Calculated properties

At the GFN1-xTB (tight binding) level, SiGe (#119) (+2% [110] uniaxial strain) shows a softest optical mode frequency at q = 0 (negative if unstable) of 73.18 cm⁻¹. According to GGA-PBEsol, NbMoSSe3 (P3m1) has an electronic density of states near the Fermi level (within about 0.2 eV) of 0.481 states/eV per atom. At the GGA-PBE level, LaPd2Si2 (#139) ((001) biaxial strain, ε = -0.75%) shows a unit cell dimension a of 4.272 Å, a lattice constant c of 10.05 Å, a density of 7.388 g/cm3, a ⟨dNN⟩ of 2.617 Å, a d_min(Si–first shell) of 2.413 Å and a longest center-to-vertex distance in the Si coordination polyhedron of 2.503 Å. In experiments on unstrained LaPd2Si2 (ThCr2Si2-type tetragonal, I4/mmm), a = 4.284, c = 9.862 Å (powder X-ray diffraction). At the GGA-PBEsol level, CsCl-type CaTl (remark: doubtful) shows a density of 7.263 g/cm3. According to GGA-PBE, MgHfSi2O7 (#5) has a d_min(Hf–first shell) of 2.050 Å and a longest center-to-vertex distance in the Hf coordination polyhedron of 2.151 Å. At the GGA-PBE level, Fe3SSe2 (#194) shows a density of 6.445 g/cm3, a ⟨dNN⟩ of 2.427 Å, a unit cell dimension a of 3.722 Å and a lattice constant c of 15.36 Å. According to LDA, IrCu3 (#65) has an atomic volume of 12.0 Å³ per atom. According to EAM (force field), FeCoPtNi5 (#123) has a softest optical mode frequency at q = 0 (negative if unstable) of 116.5 cm⁻¹.